DFT results

We ran r2SCAN0 on BaHo2ZnO5 (barium holmium zinc oxide) in #62 (remark: 4f levels left out) and found that its theoretical direct band gap is 5.80 eV.
When BaMnF4 (barium manganese fluoride) in #36 is calculated with RPBE, Reuss's bound, as under hydrostatic pressure, the bulk modulus B is 44 GPa.
When enargite-type Cu3PS4 is calculated with PBE0, the formation energy from the elements is -0.4 eV/atom.
We ran revPBE on A15 Nb3Sn in #223 and found that its single-crystal elastic constant C33 is 206 GPa, its single-crystal elastic constant C44 is 23.7 GPa and its single-crystal elastic constant C66 is 23.7 GPa. Measurements on it find a C44 of 39.6 GPa (single crystal, 300 K, 24.5 at.% Sn, ultrasonic).
We ran r2SCAN+D3 on rocksalt LiI (remark: of the electrons alone, at long wavelengths) and found that its optical index n is 1.97 and its birefringence is 0.000. When it is measured, the refractive index is 1.955 (at 589.3 nm).
When pyrite-type NiSe2 is calculated with BLYP (remark: in its own antiferromagnetic order), the net spin moment is 0.0 Bohr magnetons per atom.
We ran MS2 on C14 ScOs2 and found that its net spin moment is 0.0 Bohr magnetons per atom.
We ran PBE0 on EuPd2Si2 (europium palladium silicide) in #139 and found that its atomic volume is 18 Å^3/atom.
When CrB-type ZrNi is calculated with optB88-vdW, the longitudinal velocity of sound is 5.11 km s⁻¹, the shear wave velocity is 2.27 km s⁻¹ and the TD is 294 K. In experiments on it, the Debye temperature is 270 K (CrB type).
When CuFeSe2 (copper iron selenide) in #111 is calculated with HSEsol, the formation energy from the elements is -0.4 eV/atom.
We ran r2SCAN's gap plus its shift to 300 K, by r2SCAN's harmonic phonons, and in part a learned potential's expansion of a structure that it relaxed and DFT didn't on 1:2 ordered perovskite Ba3MgTa2O9 (on the r2SCAN structure) and found that its theoretical band gap is 3.4 eV.
When NaYTe4O10 in #133 is calculated with HSEsol, the lattice parameter a is 8.907 Å and the unit-cell edge length c is 13.254 Å. Experimentally, NaYTe4O10 (P42/nbc) has a = 8.934, c = 13.485 Å (298 K, diffraction).
We ran r2SCAN0 on LiEuPSe4 in #40 and found that its spin magnetic moment of Eu is 6.94 Bohr magnetons.
We ran r2SCAN0 on scheelite-type HfGeO4 and found that its formation energy from the elements is -2.9 eV/atom.
When chalcopyrite ZnGeP2 in #122 is calculated with OFR2, the bulk modulus B is 82 GPa. When ZnGeP2 (I-42d) is measured, the bulk modulus is 79 GPa (energy-dispersive x-ray diffraction in a diamond anvil cell).
We ran r2SCAN on Na2CdSnS4 (sodium cadmium tin sulfide) in #5 and found that its energy of cohesion is 3.23 eV/atom.